Computed values

ordered PbSe$_{0.5}$S$_{0.5}$ (P4/mmm) by SCAN → V/N 27.7 Å³/atom
ScVSi$_{4}$, thin (110)-oriented layer, slab thickness of about 8 Å, indexed in the ordered cell, Sc atoms nearest the surface replaced with Mg by DFT-LDA → calculated band gap 0.00 eV
(100) La$_{2}$Ni$_{2}$In surface (P4/mbm), film thickness 3.8 Å by r2SCAN meta-GGA (remark: doubtful: it includes the strain energy of another functional's geometry) → E$_{surf}$ 0.98 J m⁻²
HfTa$_{4}$C$_{5}$ (C2/m) by PET-MAD-S 1.6 (machine-learned potential) → enthalpy of formation -0.82 eV atom⁻¹
(101) Na$_{2}$Au surface (I4/mcm), film thickness 10.9 Å by DFT (PBEsol) (remark: doubtful: it includes the strain energy of another functional's geometry) → E$_{surf}$ 0.43 J m⁻²
(100) AgAl$_{3}$ surface (C2/m), film thickness 4.8 Å by PBE+D3(BJ) (remark: doubtful: the k-mesh, or the interpolation on it, may be too coarse) → density of states within about 0.2 eV of the Fermi energy 0.603 states/eV per atom
BiCrO$_{3}$ (R32) by HSE06 hybrid DFT → calculated largest spacing between adjacent energy levels near the Fermi level 2.230 eV, calculated electronic gap between occupied and empty levels 2.230 eV, largest on-site spin moment 2.941 μ_B; vs experiment: BiCrO3 (C2/c): band gap = 2.7 eV (approximate value); BiCrO3 (monoclinic distorted perovskite, C2/c): ordered moment = 2.55 μB (powder, for Cr, neutron diffraction)
TiSe, thin (100)-oriented layer, film thickness ~10 Å by MS2 → calculated band gap 0.00 eV
MnZn$_{4}$Se$_{5}$ (Cm), aluminum-on-zinc substitution (site 1 of 4), on 1 of 12 sublattice sites by r2SCAN meta-GGA → net spin magnetisation per cell 14 μ_B, largest on-site spin moment 4.159 μ_B
(10-10) NiAs-type IrSn surface (P6$_{3}$/mmc), film thickness 10.4 Å by DFT (PBEsol) → E$_{surf}$ 1.38 J m⁻²
GaAlO$_{3}$ (R32), neutral missing gallium atom, 40-atom supercell, referenced to the pure elements by PET-OMat-S+D3(BJ) (machine-learned potential) → energy of formation 8.80 eV
2H-WSSe, 2D slab, 3L by PBE+D3(BJ) (remark: doubtful) → IP 3.67 eV
Hf$_{2}$CO (R-3m), neutral missing oxygen atom, 28-atom host supercell by DFT (PBEsol) → density of states within about 0.4 eV of the Fermi energy 0.295 states/eV per atom
HgTiN$_{2}$ (P3m1) by SevenNet-0 (machine-learned potential) (remark: without LO-TO splitting) → top zone-centre optical mode 887 cm-1
SnSi$_{2}$Ge$_{3}$ (Imm2) by SCAN (remark: doubtful: it includes the strain energy of another functional's geometry) → enthalpy of formation 0.07 eV atom⁻¹
Sb4SeTe5, neutral Te vacancy (site 2 of 3) in a sheet, 20-atom cell, from the pure elements by MACE-MPA-0+D3(BJ) (machine-learned potential) → energy of formation 0.98 eV
geikielite (MgTiO$_{3}$) (R-3), (0001) slab, film thickness 13.9 Å by DFT (PBEsol) → electron affinity (EA) 2.34 eV
(100) Ge$_{2}$Si surface (Imma), H-capped slab of thickness 4.0 Å by revPBE → calculated band gap 2.15 eV
Br3 Cl3 K2 W1 (Fmm2, #42) by DFT (PBE) → V/N 30.1 Å³/atom
TaS (P-6m2), (11-20) surface, 8.2 Å film by DFT (PBE) → E$_{surf}$ 1.15 J m⁻²
(110) Ni$_{2}$AgSn surface (Fm-3m), film thickness 6.5 Å by BLYP → electron work function 4.14 eV
LuNi4P2 (P42/mnm) by DFT (PBEsol) → V/N 12.2 Å³/atom
Al$_{7}$P$_{2}$As$_{5}$ (R3m) by r2SCAN meta-GGA → cell length a 3.972 angstrom, unit-cell parameter c 68.11 angstrom
Cu2ZnSiSe4 (I-4), Al substituting for Zn, 1 in 4 by PET-OMAD-S (machine-learned potential) → ΔE$_{sub}$ 0.14 eV